4H-germanium, biaxially strained by +0.75% in the (10$\bar{1}$0) plane by MACE-MPA-0 (machine-learned potential) => lowest zone-center optical phonon frequency (negative if imaginary) 57.91 1/cm
Cd$_2$MnTe$_4$Zn in #8 by DFT (PBE) => reciprocal of the direction-averaged inverse hole effective mass 0.160 mₑ
SSeSn, two-dimensional crystal, biaxial strain ε$_∥$ = +6% by DFT (PBE) (remark: doubtful) => conduction band minimum below the vacuum level 5.3 eV
MnO$_6$TiZn$_2$ in #123 by PBE+U => net magnetic moment μ 0.3 μB/atom
WMoN2 in Pmm2, -3% biaxial strain in the (100) plane, other dimensions held by LDA (VWN) => calculated band-gap energy 0.0 eV
PtSe$_4$Ti in #10 by PBE+D3(BJ) => formation energy -0.7 eV atom⁻¹
InP (indium phosphide), biaxially strained by -2% in the (001) plane by DFT (PBE) => lowest zone-center optical phonon frequency (negative if imaginary) 288.7 1/cm
Rb2GeF6 in P-3m1 by PET-MAD-S 1.6 (machine-learned potential) => V/N 16 Å3/atom; vs measured: volume = 15.61 Å³/atom (diffraction)
anatase titanium dioxide by DFT (PBEsol) => static dielectric constant 48; vs measured: static permittivity = 31 (anatase, average over directions)
BN (boron nitride), two-dimensional crystal, ε = +2.4% along the shortest lattice translation, zero transverse strain by PET-MAD-S 1.6 (machine-learned potential) => lowest zone-center optical phonon frequency (negative if imaginary) 705.2 1/cm
Na2HgI4 in I-4, +1% biaxial strain in the (001) plane by PET-OMat-S (machine-learned potential) => V/N 47 Å3/atom
B1 barium sulfide by GW (G0W0 from LDA) => calculated minimum direct energy gap 3.702 eV; vs measured: smallest direct gap = 3.94 eV (NaCl structure, 2 K, at X)